DFT results

PET-OMAD-S (machine-learned potential) run on NbC (columbium carbide) [F-43m] finished: average volume per atom = 13.8 Å³ per atom [expt.: NbC (Fm-3m): volume = 11.16 Å³/atom (diffraction)]
r²SCAN run on BaO2 (barium dioxide) [Pnma] finished: average volume per atom = 16.7 Å³ per atom [expt.: BaO2 (I4/mmm): volume = 16.33 Å³/atom (diffraction)]
SevenNet-l3i5 (machine-learned potential) run on Cs2PtAuO6 [Fm-3m] finished: average volume per atom = 15.6 Å³ per atom
r²SCAN run on ordered AlAs0.5Sb0.5 [R3m] finished: average volume per atom = 26.1 Å³ per atom
PET-OMAD-S (machine-learned potential) run on CdAs2O6 (cadmium metaarsenate) [P-31m], (0001) in-plane biaxial strain of +2% finished: average volume per atom = 11.6 Å³ per atom [expt.: unstrained CdAs2O6 (P-31m): volume = 10.91 Å³/atom (293 K, diffraction)]
PBE+U run on Rb3Mn2CoF9 [P6_3/mmc] finished: average volume per atom = 16.1 Å³ per atom
PBE run on rhombohedral sodium metaniobate [R3c] finished: average volume per atom = 12.3 Å³ per atom [expt.: volume = 11.93 Å³/atom (84 K, diffraction)]
Tersoff (force field) run on 4H-Ge [P63/mmc], -2% biaxial strain in the (0001) plane finished: average volume per atom = 21.9 Å³ per atom [expt.: unstrained Ge (Fd-3m): volume = 22.63 Å³/atom (diffraction)]
LDA run on Cd3Mg4O7 [Imm2], uniaxial strain ε = -0.5% along [010] finished: average volume per atom = 13.3 Å³ per atom
PBEsol run on SnS (stannous sulfide) [P6_3/mmc] finished: average volume per atom = 23.7 Å³ per atom [expt.: SnS (Pnma): volume = 24.31 Å³/atom (diffraction)]
r2SCAN+rVV10 run on Si2CGe [R3m], uniaxial strain ε = -3% along [0001] finished: average volume per atom = 14.9 Å³ per atom
LDA run on BaCuO2 [Cmcm] finished: average volume per atom = 15.7 Å³ per atom
SevenNet-0 (machine-learned potential) run on MnAl2O4 spinel [Fd-3m], -2.4% biaxial strain in the (001) plane finished: average volume per atom = 10.1 Å³ per atom
AM05 run on cubic lead(II) titanate [Pm-3m] finished: average volume per atom = 12.2 Å³ per atom [expt.: PbTiO3 (P4mm): volume = 12.67 Å³/atom (158 K, diffraction)]
PBEsol run on Sr2SnS4 [Ama2] finished: average volume per atom = 26.2 Å³ per atom [expt.: volume = 26.61 Å³/atom (diffraction)]
PBEsol run on TiCrCo2Sb2 [R3m], uniaxial strain ε = +1.5% along [11-20] finished: average volume per atom = 16.2 Å³ per atom
PBEsol run on ZnSb2TiS6 [R3] finished: average volume per atom = 21.1 Å³ per atom
PBE run on PtPdSi [F-43m], (001) in-plane biaxial strain of +1.5% finished: average volume per atom = 15.9 Å³ per atom
PET-OMAD-S (machine-learned potential) run on ordered Sn0.5Si0.5C [R3m], (0001) in-plane biaxial strain of +2.4% finished: average volume per atom = 13.6 Å³ per atom
PBE run on GaAl2PAs2 [P3m1], -0.75% uniaxial strain along [0001] finished: average volume per atom = 22.5 Å³ per atom
PBE run on CaPd2Ge2 [I4/mmm] finished: average volume per atom = 19.3 Å³ per atom
PBE+U run on Rb2LiCo3F12 [C2/m] finished: average volume per atom = 15.1 Å³ per atom
r²SCAN run on ZnSbBiSe [P4/nmm], under an applied pressure of 3 GPa finished: average volume per atom = 24.4 Å³ per atom
PBEsol run on NbAsP [Cm], -2.25% uniaxial strain along [010] finished: average volume per atom = 16.4 Å³ per atom